Calculated properties

DFT (r2SCAN) predicts that Ca3Ni4Sn4 in Immm has a density of 6.22 g/cm³, an energy above competing phases of 102 meV/atom, a cohesive energy of 3.82 eV/atom and a states at Fermi level of 0.61 per eV per atom.

r2SCAN+rVV10 predicts that 2H-WS2 in P63/mmc has a volume of 18 Å³ per atom. Experiment gives it a volume of 17.68 Å³/atom (diffraction).

DFT (r2SCAN) gives ordered GaAs0.75P0.25 in P-43m a lattice thermal conductivity in its best direction at 300 K by the Boltzmann equation in r2SCAN of 38.24 W/(m K).

DFT (r2SCAN) predicts that ordered MgSe0.2S0.8 in C2/m has a bulk modulus of 76 GPa.

a calculation of effective masses (r2SCAN on HSE06's structure, without spin-orbit coupling) gives Sr3Sc4O9 in R3 an electron mass in the lightest direction of 1.97 mₑ, an electron mass in the heaviest direction of 2.28 mₑ, a density-of-states mass of the electrons of 2.35 mₑ, an electrons' distance to the next band at their edge of 0.59 eV, an electrons' least distance to the next band, among the states near their edge of 0.51 eV and a distance from the electrons' edge to the other spin's of 0.00 eV.

DFT (r2SCAN) gives MgNi3Si2 in P6/mmm (remark: the magnetic order is undecided) a net moment of 0.0 μB per atom.

hybrid DFT (HSE06) gives Sr6YAl(BO3)6 in R-3 a theoretical least direct gap of 6.85 eV and a theoretical band gap with spin-orbit coupling of 6.82 eV.

hybrid DFT (HSE06) predicts that Ba5Ga6O14 in Cmc2_1 has a theoretical least direct gap of 4.69 eV.

DFT (r2SCAN) gives Mg4CuIn3 in P4/mmm a volume of 21 Å³ per atom.

r2SCAN+rVV10 predicts that C15 MgCu2 has a volume of 14 Å³ per atom. When it is measured, the volume is 14.42 Å³/atom (diffraction).

DFT (r2SCAN) gives Ba5YO6 in C2/m a resistivity at 300 K of a square wire 8 nm wide in r2SCAN, with any correction for spin-orbit coupling of 91.1 μΩ cm, a Drude lifetime of the electrons at 300 K in r2SCAN, with any correction for spin-orbit coupling of 13.0 fs, a phonon-limited resistivity at 77 K by Ziman's formula of 7.97 μΩ cm, a plasma energy in r2SCAN, with any correction for spin-orbit coupling of 2.55 eV, a rise of the phonon-limited resistivity with temperature at 300 K in r2SCAN, with any correction for spin-orbit coupling of 0.382 % per K and a ratio of the highest to the lowest resistivity by direction in r2SCAN, with any correction for spin-orbit coupling of 2.14.

DFT (r2SCAN) predicts that ordered ZnTe0.2Se0.8 in I-4m2 has a lattice thermal conductivity along a at 300 K by the Boltzmann equation in r2SCAN of 12.83 W/(m K), a lattice thermal conductivity along b at 300 K by the Boltzmann equation in r2SCAN of 12.83 W/(m K), a lattice thermal conductivity along c at 300 K by the Boltzmann equation in r2SCAN of 8.66 W/(m K), a free path beyond which half of the heat is carried at 300 K by the Boltzmann equation in r2SCAN of 107.3 nm, a mean lattice thermal conductivity with one isotope of each element at 300 K by the Boltzmann equation in r2SCAN of 11.93 W/(m K) and a share of the heat-carrying phonons' scattering that is by four-phonon collisions at 300 K by the Boltzmann equation in r2SCAN of 16.0 %.

Meep, on r2SCAN with the gap of HSE06 gives Dy6IrO12 in R-3 a wire-grid extinction ratio at 248 nm of 1.4 dB and a wire-grid transmittance at 248 nm of 94 %.

harmonic phonons in HSE06 (as a correction to r2SCAN's) predicts that ZnHfN2 in P3m1 has a mean phonon frequency by HSE06 of 339.5 cm⁻¹, a zero-point energy by HSE06 of 63.1 meV per atom, a lowest phonon among the waves that double the cell (negative if imaginary) by HSE06 of 48 cm⁻¹ and a highest phonon by HSE06 of 758 cm⁻¹.

DFT (PBEsol) predicts that Nd2Co2Al in Immm has a density of 7.56 g/cm³ and a states at Fermi level of 0.83 per eV per atom.

DFT (r2SCAN) predicts that the (01-18) surface of Sc3MgNi4 in R-3m (no spin) has a surface energy of 1.4 J/m².

AMSET without the carriers' screening of phonons (r2SCAN's bands fitted to HSE06's, with spin-orbit coupling) predicts that Zn3Al2Se6 in R3 has a share of polar phonons in the pure crystal's scattering of holes at 900 K of 94 %, a ratio of the best axis's peak power factor with holes at 900 K by AMSET to the worst axis's at that doping of 2.0, a peak power factor with holes at 900 K by AMSET along the best axis of 8.9 μW/(cm K²), a conductivity with 10¹⁹ holes per cm³ at 900 K by AMSET of 4 S/cm and a mobility with 10¹⁹ holes per cm³ at 900 K by AMSET of 3 cm²/(V s).

DFT (r2SCAN) predicts that Ca5Al2Bi6 in Pbam has a volume of 31 Å³ per atom.

a thermal average over PBEsol's bands (fitted to HSE06's) gives CuAu-ordered Ga0.5Al0.5N an electrons' conductivity mass on HSE06's bands of 0.284 mₑ.

DFT (PBEsol) gives Ba2CrTaO6 in P6_3/mmc (temperature: 300) (remark: without scattering by spins) a lattice thermal conductivity in its best direction at 300 K by the Boltzmann equation in PBEsol of 5.40 W/(m K), a mean lattice thermal conductivity with one isotope of each element at 300 K by the Boltzmann equation in PBEsol of 5.27 W/(m K), a lattice thermal conductivity along a at 300 K by the Boltzmann equation in PBEsol of 5.40 W/(m K), a lattice thermal conductivity along b at 300 K by the Boltzmann equation in PBEsol of 5.40 W/(m K) and a lattice thermal conductivity along c at 300 K by the Boltzmann equation in PBEsol of 4.86 W/(m K).

a photodiode's simulation (drift-diffusion, with HSE06's gap and AMSET on r2SCAN's bands) gives CsNbCl6 in C2/c (wavelength: 330, thickness: 2000, diameter: 50, bias: 3, gap: HSE06, bands: semilocal) a photodiode bandwidth of 0.04 GHz, a quantum efficiency at 330 nm of 100 %, a bandwidth-efficiency product of 0.04 GHz and a saturation current density of 1.5 A/cm².

DFT (r2SCAN) gives Ta4CN in P-3m1 an energy of formation of -0.8 eV per atom.

DFT (r2SCAN) gives Sc4Ir2In5 in Pbam a volume of 21 Å³ per atom.

hybrid DFT (HSE06) predicts that SrSnGeO5 in C2/c has a net moment of 0.0 μB per atom.